crystal	symmetry	system	theory	result	lab value
filled skutterudite YRu4P12	-	-	PBEsol, at 300 K with vibrations	finite-temperature volume V at room temperature (DFT-PBEsol, vibrations included) 15.20 A^3/atom	-
NaBiCl4	P-1	-	r2SCAN meta-GGA	formation enthalpy -1.5 eV atom⁻¹	-
NaBO2	R-3c	-	DFT (PBEsol)	formation enthalpy -2.3 eV atom⁻¹	formation enthalpy = -975.7 kJ/mol (298 K)
HgUO4	Cmmm	-	HSE06 hybrid DFT	calculated direct band gap 3.81 eV	-
Rh2S3	R-3c	-	r2SCAN meta-GGA	formation enthalpy -0.6 eV atom⁻¹	Rh2S3 (Pbcn): formation enthalpy = -262.8 kJ/mol (298 K)
BiVO4	Cc	NM calculation	r²SCAN+D3	calculated direct band gap 2.22 eV	-
Li2ZrF6	P2_1/c	-	r2SCAN meta-GGA	density 3.82 g/cm³; energy relative to the most stable decomposition products -13 meV atom⁻¹; atomization energy per atom 5.26 eV atom⁻¹	-
Zr6RuSb2	P-62m	-	phonons alone in r²SCAN, at 300 K	r2SCAN electron mean free path at room temperature 1.7 nm	-
SrMgF4	Cmc2_1	-	r2SCAN meta-GGA	formation enthalpy -4.0 eV atom⁻¹	-
ZnC2N3	P-1	-	r²SCAN+rVV10	ε_s 8	-
RbSmSe2	R-3m	-	r²SCAN+rVV10	density 5.19 g/cm³; energy relative to the most stable decomposition products -171 meV atom⁻¹	-
YSeS	P4/nmm	-	DFT (PBE)	density 5.16 g/cm³; energy relative to the most stable decomposition products 52 meV atom⁻¹; atomization energy per atom 4.95 eV atom⁻¹; density of states at the Fermi level 0.15 per eV per atom	-
Li5Cu2Ge2	P-3m1	-	r²SCAN+rVV10	V/N 13 A^3/atom	-
cubic Na3PS4	-	-	DFT (PBEsol)	formation enthalpy -0.9 eV atom⁻¹	-
Ni3Sn-type Ti3In	-	-	linear response in r²SCAN	λ_ep 0.31	-
KN3	C2/m	-	r2SCAN meta-GGA	ε_s 4	KN3 (I4/mcm): static permittivity = 6.9
LaPd3Ga2	P6/mmm	-	r2SCAN meta-GGA	formation enthalpy -0.8 eV atom⁻¹	-
Ba4GeTe2	Cc	-	r2SCAN meta-GGA	magnetic moment 0.0 μB/atom	-
KBaRu4As4	Cmmm	-	r2SCAN meta-GGA	density 6.81 g/cm³; energy relative to the most stable decomposition products -5 meV atom⁻¹; atomization energy per atom 4.62 eV atom⁻¹; density of states at the Fermi level 0.43 per eV per atom	-
CsGeIBr2	Amm2	carriers: electrons	HSE06 with spin-orbit coupling where it matters	electron effective mass 0.15 m_e	-
Pd2ZnAl	Fm-3m	-	r2SCAN meta-GGA	Fermi velocity (RMS average) 10.43 10⁵ m/s	-
CsK2TbCl6	R3	-	DFT (PBEsol)	maximum longitudinal piezoelectric stress coefficient 0.23 C/m2; maximum longitudinal piezoelectric strain coefficient 19.8 pC/N; piezoelectric voltage coefficient g_33 along the direction of its maximum 299.7 mV m/N; maximum shear piezoelectric coefficient 21.0 pC/N; hydrostatic piezoelectric coefficient d_h 11.8 pC/N; maximum electromechanical coupling coefficient k_t² 4.8 %	-
ZrCl	R-3m	-	r²SCAN+D4	V/N 23 A^3/atom	volume = 22.37 Å³/atom (diffraction)
Pb2SbTe	P4/nmm	-	r2SCAN meta-GGA	formation enthalpy -0.2 eV atom⁻¹	-